| crystal | space group | case | method | remark | result | experiment |
|---|---|---|---|---|---|---|
| α-TiPt | - | - | PBEsol | - | volume per atom 15.1 Å³/atom | TiPt (Pm-3m): volume = 16.26 Å³/atom (diffraction) |
| NbNO5 | P4/nmm | - | MACE-MPA-0 (machine-learned potential) | - | G_VRH 50.21 GPa; isotropic Young's modulus in the Voigt–Reuss–Hill (VRH) scheme 132.3 GPa; C11 293.4 GPa; C12 126.2 GPa; C13 48.40 GPa; C33 150.2 GPa | - |
| ordered Mg₀.₂₅Zn₀.₇₅Se | Pm | - | mBJ | - | hole effective mass m_h* harmonically averaged over directions 0.503 m0 | - |
| ordered Hf₀.₂₅Zr₀.₅Ti₀.₂₅O₂ | C222 | -0.8% uniaxial strain parallel to [001] | PET-OMat-S (machine-learned potential) | - | volume per atom 13.7 Å³/atom | - |
| hcp Fe | - | - | PBEsol | - | near-Fermi-level density of states (DOS, window half-width ≈ 0.2 eV) 1.189 states/eV per atom | - |
| ordered Ge₀.₇₅Sn₀.₂₅ | P6̄m2 | - | GFN1-xTB (tight binding) | - | min. optical phonon freq. at Γ (imag. as negative) 28.83 1/cm | - |
| Cl3 Fe1 K1 | Pnma | - | PBEsol | - | maximum first-shell bond length around potassium 3.324 Å | - |
| ordered Ba₀.₅Sr₀.₅Hf₀.₅Ti₀.₅O₃ | Pmmm | -1% uniaxial strain parallel to [001] | MACE-MPA-0+D3(BJ) (machine-learned potential) | - | strain energy per atom 1.110 meV atom⁻¹; uniaxial stress σ (positive in tension) -2.698 GPa | - |
| Li2 Nb1 O6 V1 | R3̄ | in the Li₂TaNbO₆ lattice | PBE | - | C33 228.3 GPa; C44 92.55 GPa; Poisson's ratio (Hill) 0.166; polycrystalline longitudinal sound velocity 7.343 km/s; shear sound speed (polycrystalline) 4.646 km/s; θ_D from elastic constants 687.3 K | - |
| C1 Ge5 Pb2 Si4 | P3m1 | - | PBEsol | - | near-Fermi-level density of states (DOS, window half-width ≈ 0.4 eV) 0.367 states/eV per atom | - |
| rhombohedral KNbO₃ | - | - | r2SCAN | - | E_form -2.81 eV atom⁻¹ | KNbO3 (orthorhombic perovskite, Amm2): formation enthalpy = -1336 kJ/mol (powder, 298 K, oxide melt solution calorimetry with thermochemical cycle) |
| As1 F1 Sr2 | P4/mmm | - | SevenNet-l3i5 (machine-learned potential) | without LO-TO splitting | ω_max(Γ) 212 1/cm | - |
| Hf1 O8 Ti2 V1 | Cmmm | in the HfNbTi₂O₈ lattice | PBE | doubtful | near-Fermi-level density of states (DOS, window half-width ≈ 0.4 eV) 0.273 states/eV per atom; spin polarization near the Fermi level 97.00 % | - |
| HfZrP2ICl | - | sheet | optB88-vdW | - | valence band maximum below the vacuum level 5.81 eV | - |
| B2 GaRu | Pm-3m | - | PBEsol | - | volume per atom 13.4 Å³/atom | volume = 13.64 Å³/atom (diffraction) |
| SbVSe4 | P3m1 | - | PBE+D3(BJ) | - | calculated bandgap energy 0.00 eV | - |
| Mo3 Nb1 S7 Se1 | P3m1 | - | PBE+D3(BJ) | - | E_form -1.01 eV atom⁻¹ | - |
| Mn3TeO6 | R3 | - | RPBE | - | density of states at the Fermi level 0.048 states/eV per atom; spin polarization near the Fermi level -68.34 %; maximum spin magnetic moment on a single atom 3.966 μB | - |
| Sn1 Te2 Zn1 | P6₃mc | - | PET-OMat-S (machine-learned potential) | - | volume per atom 37.2 Å³/atom | - |
| Co1 Mg2 O4 Zn1 | P4mm | - | MACE-MPA-0 (machine-learned potential) | not the ground state | volume per atom 10.0 Å³/atom | - |
| Ag2 Cu3 In1 Sn2 | Pm | -1% uniaxial strain parallel to [010] | PBE | - | maximum first-shell bond length around tin 3.109 Å; mean transverse strain ε_trans 0.366 % | - |
| L12 MnZn₃ | - | - | r2SCAN | not the ground state; doubtful | polycrystalline longitudinal sound velocity 4.462 km/s; shear sound speed (polycrystalline) 2.418 km/s; θ_D from elastic constants 334.6 K | - |
| B8 AlAs | - | - | PBE | - | near-Fermi-level density of states (DOS, window half-width ≈ 0.2 eV) 0.201 states/eV per atom; average band velocity magnitude at E_F 6.833 10⁵ m/s; ΔE relative to the ZB phase 246.3 meV atom⁻¹ | - |
| BaSrHfPbO6 | Pmm2 | - | PBEsol | doubtful | hole effective mass m_h* harmonically averaged over directions 1.247 m0 | - |
| Ir1 O8 Ru2 Ti1 | P2/m | - | SevenNet-0 (machine-learned potential) | - | G_VRH 66.03 GPa; isotropic Young's modulus in the Voigt–Reuss–Hill (VRH) scheme 180.9 GPa | - |
| CoNiAl2 | P4/mmm | - | r2SCAN | doubtful: it includes the strain energy of another functional's geometry | E_form -0.59 eV atom⁻¹ | - |
| C1 Pb1 Si1 Sn1 | P3m1 | - | PBEsol | - | near-Fermi-level density of states (DOS, window half-width ≈ 0.2 eV) 0.305 states/eV per atom; average band velocity magnitude at E_F 7.876 10⁵ m/s | - |
| In4GaAlP6 | Cm | -3% uniaxial strain along [100] | PET-MAD-S 1.6 (machine-learned potential) | - | volume per atom 23.6 Å³/atom | - |
| MnPtTe2 | Pmma | -1% uniaxial strain along [100] | PBEsol | - | near-Fermi-level density of states (DOS, window half-width ≈ 0.2 eV) 0.722 states/eV per atom; spin polarization near the Fermi level -16.75 %; maximum spin magnetic moment on a single atom 3.077 μB; strain energy per atom 0.846 meV atom⁻¹; uniaxial stress σ (positive in tension) -1.185 GPa | - |
| ordered Sn₀.₅Ge₀.₅ | P6₃mc | -2.4% uniaxial strain parallel to [0001] | PBEsol | - | min. optical phonon freq. at Γ (imag. as negative) 30.55 1/cm | - |
| Au1 Cu7 O4 | P2/m | - | r²SCAN+rVV10 | - | electron effective mass m* 1.28 m0 | - |
| InGa2AlSe4 | P3m1 | - | HSEsol | - | calculated lowest direct bandgap 1.600 eV | - |